Calculated properties

| Crystal | Symmetry | Case | Theory | Average volume per atom [A^3/atom] | experimental value |
|---|---|---|---|---|---|
| ScY$_4$N$_5$ | No. 12 | - | r2SCAN+rVV10 | 13.9 | - |
| Bi$_2$ZrSc | No. 164 | - | r2SCAN+rVV10 | 27.0 | - |
| AlO$_2$H | No. 194 | - | r2SCAN meta-GGA | 7.6 | AlO2H (Pnma): volume = 7.37 Å³/atom (diffraction) |
| ZrTa2Tl | Cmcm | no spin | r2SCAN meta-GGA | 21.7 | - |
| AlTi$_3$GeSi$_4$ | No. 63 | - | r2SCAN meta-GGA | 14.7 | - |
| AlBe$_2$Zn$_{12}$Mg$_4$CuTe$_{20}$ | No. 1 | - | r2SCAN meta-GGA | 28.8 | - |
| Mg11InSe8S4 | P1 | no spin | HSEsol | 25.0 | - |
| BiF$_5$ | No. 36 | - | HSE06+D3 | 16.0 | BiF5 (I4/m): volume = 15.26 Å³/atom (diffraction) |
| Al$_2$InAs$_3$ | No. 36 | - | r2SCAN+rVV10 | 24.3 | - |
| Bi$_3$Se$_4$ | No. 166 | - | r2SCAN+D4 | 29.4 | volume = 29.67 Å³/atom (diffraction) |
| AlCoW$_6$Ta$_2$ | No. 51 | - | r2SCAN meta-GGA | 15.6 | - |
| Sn$_3$Cu$_2$Ni | No. 65 | - | r2SCAN meta-GGA | 18.2 | - |
| Al$_8$ZrC$_7$ | No. 166 | - | HSE06 hybrid DFT | 11.6 | - |
| Al$_8$V$_7$O$_{28}$P | No. 1 | - | HSE06 hybrid DFT | 11.4 | - |
| Co$_4$ThB | No. 191 | - | r2SCAN meta-GGA | 12.7 | - |
| Ta6PdTe | Cmcm | - | r2SCAN meta-GGA | 19.4 | - |
| CsHf4N5 | R-3m | - | r2SCAN meta-GGA | 13.8 | - |
| GaScGd$_2$O$_6$ | No. 14 | - | HSE06 hybrid DFT | 11.8 | - |
| Mg$_3$YCa$_3$LiSeS$_7$ | No. 160 | - | DFT (PBEsol) | 20.2 | - |
| ScVOs2 | Fm-3m | - | r2SCAN meta-GGA | 14.8 | - |
| Zr$_5$Se$_8$ | No. 8 | - | r2SCAN+rVV10 | 23.6 | - |
| MoO$_3$ | No. 60 | - | HSEsol | 13.4 | MoO3 (Pnma): volume = 12.69 Å³/atom (diffraction) |
| BiV2Te3I | P3m1 | - | r2SCAN+D4 | 29.6 | - |
| Al$_7$LiAs$_6$S$_2$ | No. 26 | - | r2SCAN+rVV10 | 22.0 | - |
| ZnO | No. 176 | - | HSE06 hybrid DFT | 14.4 | ZnO (P63mc): volume = 11.90 Å³/atom (293 K, diffraction) |
| WReO6 | P6/mmm | - | r2SCAN meta-GGA | 14.7 | - |
| Bi$_2$PbSr$_2$Si$_3$O$_{12}$ | No. 11 | - | r2SCAN meta-GGA | 14.5 | - |
| Sc$_{21}$RbSe$_{30}$ | No. 12 | - | r2SCAN meta-GGA | 26.0 | - |
| Nb$_{32}$TiBa$_3$O$_{56}$ | No. 6 | - | r2SCAN meta-GGA | 12.6 | - |
| ZnCuTe$_2$ | No. 160 | - | optB86b-vdW | 26.7 | - |
| LaRh2As | Cmcm | - | r2SCAN+rVV10 | 19.2 | - |
| Pt$_{14}$Te$_{25}$ | No. 8 | - | r2SCAN+D4 | 24.6 | - |